{"formula": "ordered CuAlSe0.5S0.5Te", "sg": "C2", "xc": "r²SCAN+D4", "theoretical energy band gap [eV]": 1.18}
{"formula": "CsKZn2P2", "sg": "P-3m1", "xc": "GGA-PBEsol", "ΔH_f [eV/atom]": -0.43}
{"formula": "CoAl7", "sg": "Fm-3m", "case": "on the lattice of CoPd7", "xc": "GGA-PBEsol", "mean nearest-neighbour distance [Å]": 2.717, "average of the 12 shortest interatomic distances from the Al site [Å]": 2.717}
{"formula": "A15 V3Sn", "sg": "Pm-3n", "case": "+0.5% biaxial strain in the (001) plane", "xc": "r²SCAN", "DOS near E_F (about ±0.2 eV) [states/eV per atom]": 1.403, "strain energy [meV per atom]": 0.731, "average in-plane stress (tensile positive) [GPa]": 1.375}
{"formula": "Hf2ZrS4Se2", "sg": "Cm", "xc": "r²SCAN+D3(BJ)", "ΔH_f [eV/atom]": -1.78}
{"formula": "ordered Si0.625Ge0.375", "sg": "P1", "xc": "MACE-MPA-0 (machine-learned potential)", "ΔH_f [eV/atom]": 0.15}
{"formula": "Ga4C3", "sg": "R-3m", "case": "lattice fixed to that of Al4C3", "xc": "r²SCAN", "theoretical smallest direct gap [eV]": 1.829}
{"formula": "MoMn2Al", "sg": "Fm-3m", "case": "-4.5% (001) biaxial strain", "xc": "r²SCAN", "remark": "doubtful", "crystal density [g cm⁻³]": 6.855, "mean nearest-neighbour distance [Å]": 2.643, "shortest Mn nearest-neighbour distance [Å]": 2.643, "first-shell Mn bond distance (max.) [Å]": 2.643, "relative change in the (001) interplanar spacing [%]": 6.819}
{"formula": "Ba4Mg2AgAuSn4", "sg": "Imm2", "xc": "HSE", "ΔH_f [eV/atom]": -0.59}
{"formula": "SrIr3B2", "sg": "P6/mmm", "xc": "r²SCAN+SOC", "DOS near E_F (about ±0.2 eV) [states/eV per atom]": 0.156}
{"formula": "Pb3CdSe4", "sg": "C2/m", "case": "-1.5% (010) biaxial strain", "xc": "GGA-PBEsol", "strain energy [meV per atom]": 3.508, "average in-plane stress (tensile positive) [GPa]": -1.426}
{"formula": "RhPt4Au4", "sg": "I4/mmm", "xc": "PET-OMat-S (machine-learned potential)", "ΔH_f [eV/atom]": 0.06}
{"formula": "Ag6AsPS8", "sg": "Pm", "case": "-1.6% uniaxial strain along [100]", "xc": "r²SCAN", "theoretical energy band gap [eV]": 1.12}
{"formula": "ScRuGa", "sg": "P-62m", "xc": "HSE", "theoretical energy band gap [eV]": 0.00}
{"formula": "kesterite Cu2CdGeS4", "sg": "I-4", "measured": "Cu2CdGeS4 (Pmn21): volume = 19.85 Å³/atom (diffraction)", "xc": "GGA-PBEsol", "average volume per atom [Å³/atom]": 19.4}
{"formula": "Al3PAs2", "sg": "Pmm2", "case": "lattice fixed to that of Ga3PAs2", "xc": "SCAN0", "theoretical smallest direct gap [eV]": 2.916}
{"formula": "lithium cyanamide", "sg": "R-3m", "xc": "r²SCAN0", "theoretical smallest direct gap [eV]": 6.583}
{"formula": "ZrNbNiSi3", "sg": "Amm2", "xc": "GGA-PBEsol", "compression modulus [GPa]": 151}
{"formula": "ordered Sn0.25Si0.75O2", "sg": "P-4", "xc": "rigid-ion Morse (force field)", "remark": "doubtful; without LO-TO splitting", "maximum zone-center phonon frequency (no LO-TO splitting) [cm-1]": 1081}
{"formula": "NbRuSi", "sg": "I4mm", "xc": "HSE", "remark": "doubtful: it includes the strain energy of another functional's geometry", "ΔH_f [eV/atom]": -0.67}
{"formula": "TiIr2Cu", "sg": "P4/mmm", "xc": "HSE", "theoretical energy band gap [eV]": 0.00}
{"formula": "CaAg2Se2", "sg": "P-3m1", "xc": "revTPSS", "ΔH_f [eV/atom]": -0.83}
{"formula": "Y2ScNa3O6", "sg": "C2/m", "case": "on the lattice of Y2ScCu3O6", "xc": "r²SCAN", "mean nearest-neighbour distance [Å]": 1.987, "average of the 2 shortest interatomic distances from the Na site [Å]": 1.926}
{"formula": "CsLiTiF6", "sg": "P312", "xc": "LDA", "theoretical energy band gap [eV]": 4.86}
{"formula": "Na3WO3F3", "sg": "R3", "case": "+2.4% uniaxial strain along [0001], other dimensions held", "xc": "AM05", "strain energy [meV per atom]": 1.442, "stress along the uniaxial loading direction (positive for tension) [GPa]": 1.376}
{"formula": "Be4TeO3", "sg": "P-43m", "xc": "GGA-PBEsol", "DOS near E_F (about ±0.4 eV) [states/eV per atom]": 0.182}
{"formula": "LaSc2In3N6", "sg": "P3m1", "xc": "r²SCAN", "remark": "doubtful", "harmonic mean of the directional hole effective masses [m_e]": 0.505}
{"formula": "CoNiAg", "sg": "I4mm", "xc": "HSE", "remark": "doubtful: the cell isn't fully relaxed", "ΔH_f [eV/atom]": 0.08}
{"formula": "FePt2Ni2", "sg": "C2/m", "xc": "GGA-PBEsol", "total magnetic moment per atom [μB per atom]": 0.88}
{"formula": "ordered Ba0.5Sr2.5SiO5", "sg": "Fmm2", "xc": "r²SCAN", "mean high-frequency relative permittivity": 3.303, "zero-frequency electronic refractive index (directional average)": 1.817}
{"formula": "Co3InAl2", "sg": "P4/mmm", "xc": "HSEsol", "elastic tensor component C33 [GPa]": 307.1, "elastic tensor component C44 [GPa]": 134.7, "Voigt-Reuss-Hill Poisson ratio ν_VRH": 0.238, "longitudinal acoustic velocity (polycrystalline average) [km s⁻¹]": 6.712, "polycrystalline shear wave velocity [km s⁻¹]": 3.934, "θ_D from elastic constants [K]": 567.6}
{"formula": "Pb3Sn3S2Se4", "sg": "P-3m1", "case": "uniaxial strain ε = +0.75% along [1-100]", "xc": "r²SCAN", "mean transverse strain ε_trans [%]": -0.231}